Compound; Space group; System; Method; Remark; Result; experiment
SnSiS₂Se₂; No. 5; -; DFT (LDA); -; lowest optical-branch frequency at the BZ center (negative for an imaginary mode) 49.46 1/cm; -
Ag₂GeTe₃; No. 8; -; DFT (LDA); -; density of states within about 0.4 eV of the Fermi energy 0.301 states/eV per atom; -
MgBeGe₂As₄; No. 82; -; rSCAN; -; heat of formation -0.27 eV/atom; -
Sc₄In₂O; No. 139; -; SOGGA; -; density of states within about 0.2 eV of the Fermi energy 0.537 states/eV per atom; -
cubic cadmium difluoride; -; -; DFT (PBEsol); -; highest Γ-point phonon frequency of the simulation cell 395.6 1/cm; -
carbon dioxide (CO₂); No. 167; at p = 1 GPa; r2SCAN+D3(BJ); doubtful; volume 12.8 Å³/atom; CO2 (Pa-3) at ambient pressure: volume = 14.82 Å³/atom (150 K, diffraction)
Fe₂PdAl₃; No. 164; -; MS-B86bl; -; heat of formation -0.55 eV/atom; -
cesium metaniobate (CsNbO₃); No. 160; -; DFT (r2SCAN); -; "lattice parameter along the a axis 5.998 Å; unit cell dimension c 7.407 Å; crystal density 5.909 g/cm³; mean nearest-neighbor separation 2.067 Å; average distance between Cs and its 12 nearest neighbours 3.014 Å"; -
MgYCuP2; P3m1; -; r2SCAN+SOC; doubtful: it includes the strain energy of another functional's geometry; heat of formation -1.07 eV/atom; -
Cu₂ZnCdV₂O₈; No. 12; +4.5% biaxial (001) strain at constant perpendicular cell length; DFT (r2SCAN); -; energy difference ΔE with respect to the unstrained lattice 31.85 meV per atom; -
HfSn₂; No. 63; -; AM05; -; volume 22.0 Å³/atom; -
Sn₂Sb₂Te₂Se₃; No. 8; -; PBEsol+D3(BJ); -; heat of formation -0.23 eV/atom; -
CsNa₂Bi; No. 59; at p = 6 GPa; OFR2; -; volume 27.0 Å³/atom; -
CdHfF₆; No. 225; -; vdW-DF3-opt1; -; volume 18.8 Å³/atom; -
Sn₂SiC; No. 156; [0001] axis strained uniaxially by +2%; DFT (r2SCAN); -; "lattice parameter along the a axis 3.873 Å; unit cell dimension c 6.675 Å; crystal density 5.315 g/cm³; mean nearest-neighbor separation 2.326 Å; shortest C nearest-neighbour distance 2.233 Å; distance from C to its farthest first-shell neighbor 2.332 Å"; -
BaSr₃Br₄I₄; No. 107; -; DFT (PBEsol); -; volume 34.2 Å³/atom; -
YGaO3; R-3c; on the lattice of LaGaO3; HISS; -; calculated VBM–CBM gap 6.33 eV; -
Pd9Al2In; Immm; -; PET-MAD-S 1.6 (machine-learned potential); -; Debye temperature ΘD from the average sound velocity 300.9 K; -
InGa₄AlNP₅; No. 8; -; DFT (r2SCAN); -; "crystal density 4.203 g/cm³; mean nearest-neighbor separation 2.241 Å; lattice parameter along the a axis 19.64 Å; cell length b 3.812 Å; unit cell dimension c 6.593 Å; lattice parameter β (conventional cell) 109.3 deg"; -
Pb₂AlTaO₆; No. 225; at p = 3 GPa; hybrid DFT (HSE06); -; lowest optical-branch frequency at the BZ center (negative for an imaginary mode) 32.80 1/cm; -
CdAl₂GeN₄; No. 121; -; WC; -; volume 11.8 Å³/atom; -
Ir5Al4Ge; P4/mmm; +1% uniaxial strain along [110]; MACE-MPA-0 (machine-learned potential); -; lowest optical-branch frequency at the BZ center (negative for an imaginary mode) 27.25 1/cm; -
MgCd4SeTe4; R3m; -; vdW-DF3-opt1; doubtful: it includes the strain energy of another functional's geometry; heat of formation -0.52 eV/atom; -
strontium dioxide (SrO₂); No. 63; [100] axis strained uniaxially by -2%; WC; -; calculated lowest direct bandgap 2.991 eV; -
Rh3Ag2Sb; P-3m1; -2.4% biaxial strain in the (0001) plane; PET-OMAD-S (machine-learned potential); -; volume 15.0 Å³/atom; -
ZnSb₂Se; No. 160; at the lattice parameters of ZnSb₂Te; HSE06+D3(BJ); -; calculated lowest direct bandgap 0.180 eV; -
Cs₄TlI₄Cl; No. 79; [100] axis strained uniaxially by -1.6%; hybrid DFT (HSE06); -; "unit cell dimension c 7.786 Å; crystal density 3.933 g/cm³; mean nearest-neighbor separation 3.443 Å; shortest Tl nearest-neighbour distance 3.013 Å; distance from Tl to its farthest first-shell neighbor 3.013 Å; strain averaged over the two transverse directions 0.400 %"; -
CaPdO₃; No. 63; -; SevenNet-0+D3(BJ) (machine-learned potential); -; "G_Hill 63.37 GPa; polycrystalline Young's modulus (Hill) 166.3 GPa; polycrystalline Poisson's ratio ν (Hill average) 0.312; vL (polycrystal) 6.393 km/s; transverse elastic wave velocity in the polycrystal 3.339 km/s; Debye temperature ΘD from the average sound velocity 494.7 K"; -
Sr₂PdPtP₂; No. 7; -; DFT (PBEsol); -; B0 92 GPa; -
Ti4SiSn; C2/m; on the lattice of Ti4AlSn; WC; -; density of states within about 0.2 eV of the Fermi energy 0.880 states/eV per atom; -
MgZrIrCo; No. 216; -; rMGGAC; -; calculated VBM–CBM gap 0.00 eV; -
Pb₂SrS₃; No. 71; -; DFT (PBEsol); -; "lowest optical-branch frequency at the BZ center (negative for an imaginary mode) 49.07 1/cm; ε∞ (isotropic average) 10.60; n_avg (long-wavelength limit, mean over directions) 3.255"; -